Calculated properties

SnV2Cl6 (C2/m, no. 12) was studied in r2SCAN+U+rVV10, where its computed smallest direct gap equals 2.42 eV and its computed Eg^SOC equals 2.22 eV.
SrIrO3 (R-3c, no. 167) was studied in HSE06 hybrid DFT, where its computed smallest direct gap equals 0.60 eV.
Hf2Ru3Sb2 (R3m, no. 160) was studied in HSE06 hybrid DFT, where its computed smallest direct gap equals 1.19 eV, its computed Eg^SOC equals 1.05 eV and its computed lowest direct bandgap including spin-orbit interaction equals 1.16 eV.
Within HSE06 hybrid DFT, Tl3BiCl6 (P42/m) is found to have a computed smallest direct gap of 3.70 eV, a computed Eg^SOC of 2.86 eV and a computed lowest direct bandgap including spin-orbit interaction of 2.97 eV.
Within r2SCAN+U, iron(III) tellurite (Fe2(TeO3)3) (Pnma, no. 62) is found to have a computed smallest direct gap of 2.25 eV and a computed Eg^SOC of 2.23 eV.
Within HSE06 hybrid DFT, Mg(H2PO2)2·6H2O (P42/nmc, no. 137) is found to have a computed smallest direct gap of 7.42 eV and a computed Eg^SOC of 7.31 eV.
ordered PtSe0.25S0.75 (P-4m2, no. 115) was studied in HSE06 hybrid DFT, where its computed smallest direct gap equals 1.56 eV, its computed Eg^SOC equals 1.47 eV and its computed lowest direct bandgap including spin-orbit interaction equals 1.47 eV.
Within HSE06 hybrid DFT, Rb2Pu2ZrS6 (C2/m, no. 12) is found to have a computed smallest direct gap of 2.28 eV.
Ba5Sb2AsO (Cmc21) was studied in r2SCAN+rVV10, where its computed smallest direct gap equals 0.45 eV and its computed Eg^SOC equals 0.32 eV.
In experiments on Cu2ZnSiTe4 (I-42m), the band gap is 1.47 eV (tetragonal). Within HSE06 hybrid DFT, stannite-type Cu2ZnSiTe4 is found to have a computed smallest direct gap of 1.15 eV, a computed Eg^SOC of 0.81 eV and a computed lowest direct bandgap including spin-orbit interaction of 0.92 eV.
Experimentally, RuSb2 (Pnnm) has a smallest direct gap of 0.79 eV (orthorhombic marcasite-type, single crystal, along c, infrared reflectivity) and a band gap of 0.29 eV (marcasite, single crystal, electrical resistivity). Within HSE06 hybrid DFT, marcasite-type ruthenium diantimonide is found to have a computed smallest direct gap of 0.90 eV, a computed Eg^SOC of 0.52 eV and a computed lowest direct bandgap including spin-orbit interaction of 0.91 eV.
PbRuF7 (P-1, no. 2) was studied in HSE06 hybrid DFT, where its computed smallest direct gap equals 3.08 eV.
Within r2SCAN+U, CrTa2O5N (C2/m) is found to have a computed smallest direct gap of 2.14 eV and a computed Eg^SOC of 2.08 eV.
LaPuN2I (P21/m, no. 11) was studied in r2SCAN meta-GGA, where its computed smallest direct gap equals 0.78 eV and its computed Eg^SOC equals 0.75 eV.
Within HSE06 hybrid DFT, AcInPuO6 (P-31c, no. 163) is found to have a computed smallest direct gap of 2.71 eV.
Within HSE06 hybrid DFT, ordered TlI0.4Cl0.6 (C2/m, no. 12) is found to have a computed smallest direct gap of 2.71 eV, a computed Eg^SOC of 2.44 eV and a computed lowest direct bandgap including spin-orbit interaction of 2.45 eV.
Within HSE06 hybrid DFT, Pm5Co2O12 (C2/m, no. 12) (remark: 4f levels left out) is found to have a computed smallest direct gap of 0.73 eV.
K5AlW6O22 (C2, no. 5) was studied in HSE06 hybrid DFT, where its computed smallest direct gap equals 5.17 eV, its computed Eg^SOC equals 5.12 eV and its computed lowest direct bandgap including spin-orbit interaction equals 5.12 eV.
Within HSE06 hybrid DFT, C5H10Ag2N4S2 (P2/c, no. 13) is found to have a computed smallest direct gap of 4.69 eV and a computed Eg^SOC of 4.49 eV.
Within GW (G₀W₀@r2SCAN), tristrontium silicate (Sr3SiO5) (I4/mcm, no. 140) is found to have a computed smallest direct gap of 6.52 eV, a renormalisation factor Z at the valence-band maximum of 0.78, a quasiparticle weight at the conduction band minimum of 0.86, a computed Eg^SOC of 6.50 eV and a computed lowest direct bandgap including spin-orbit interaction of 6.52 eV.
MgZn2TeO6 (C2/c, no. 15) was studied in r2SCAN meta-GGA, where its computed smallest direct gap equals 2.72 eV and its computed Eg^SOC equals 2.65 eV.
Within HSE06 hybrid DFT, Lu2Ti2O5Se2 (I4/mmm, no. 139) is found to have a computed smallest direct gap of 1.22 eV, a computed Eg^SOC of 1.02 eV and a computed lowest direct bandgap including spin-orbit interaction of 1.02 eV.
In the lab, KSc(SeO3)2 (Pnma) shows an optical gap of 5.4 eV (298 K, UV-vis diffuse reflectance). KSc(SeO3)2 (P63mc, no. 186) was studied in HSE06 hybrid DFT, where its computed smallest direct gap equals 5.82 eV and its computed Eg^SOC equals 5.82 eV.
P2S5 (C2/c) was studied in r2SCAN+rVV10, where its computed smallest direct gap equals 1.88 eV.
Na3MnH8 (I-42m, no. 121) was studied in HSE06 hybrid DFT, where its computed smallest direct gap equals 3.81 eV and its computed Eg^SOC equals 3.43 eV.
KCdP (P4/nmm, no. 129) was studied in HSE06 hybrid DFT, where its computed smallest direct gap equals 1.35 eV and its computed Eg^SOC equals 1.32 eV.
Rb2CeCoO4 (I-4) was studied in HSE06 hybrid DFT, where its computed smallest direct gap equals 2.81 eV.
Within HSE06 hybrid DFT, C2H6NI2 (P-1, no. 2) is found to have a computed smallest direct gap of 2.61 eV, a computed Eg^SOC of 2.37 eV and a computed lowest direct bandgap including spin-orbit interaction of 2.46 eV.
Within HSE06 hybrid DFT, C11H10CuN4O5 (P-1, no. 2) is found to have a computed smallest direct gap of 3.69 eV.
SrP5 (P21, no. 4) was studied in HSE06 hybrid DFT, where its computed smallest direct gap equals 1.21 eV and its computed Eg^SOC equals 1.09 eV.
BiCuNpO6 (P-31c, no. 163) was studied in HSE06 hybrid DFT, where its computed smallest direct gap equals 1.57 eV.
K2AgAuF6 (I4/mmm, no. 139) was studied in HSE06 hybrid DFT, where its computed smallest direct gap equals 1.10 eV, its computed Eg^SOC equals 1.01 eV and its computed lowest direct bandgap including spin-orbit interaction equals 1.15 eV.